DFT results

Eu3Fe5O12 (Ia-3d) by RPBE => unit cell dimension a 12.712 Å [observed: a = 12.498 Å (garnet)]
tetragonal barium tungstate by r2SCANh => c33 86.0 GPa, c44 28.9 GPa, c66 36.4 GPa
A15 AuZr3 by HSE06 => unit cell dimension a 5.510 Å [observed: a = 5.486 Å (diffraction)]
Ti2CS (P63/mmc) by PBE0 => average volume per atom 12 Å^3/atom [observed: volume = 12.49 Å³/atom (diffraction)]
TlBiTe2 (R-3m) by r2SCAN => average volume per atom 36 Å^3/atom
Al2Mg3Si3O12 (No. 230) by HSE06 (remark: the highest polar mode's) => zone-centre transverse optical phonon frequency 982 1/cm
iron oxychloride (No. 59) by PBE => E_form -1.0 eV/atom [observed: formation enthalpy = -411 kJ/mol (powder, 298.15 K, HCl solution calorimetry)]
A15 SnV3 by AM05 => average volume per atom 15 Å^3/atom [observed: volume = 15.23 Å³/atom (diffraction)]
Ga2BaSi2O8 (No. 15) by PBEsol => E_form -2.6 eV/atom
Li6Rb5B11O22 (No. 5) by HSE06 => calculated bandgap 6.0 eV
TmZn (Pm-3m) by rev-vdW-DF2 => E_form -0.4 eV/atom
Tb3Fe5O12 (Ia-3d) by vdW-DF3-opt2 => average volume per atom 12 Å^3/atom [observed: volume = 12.02 Å³/atom (diffraction)]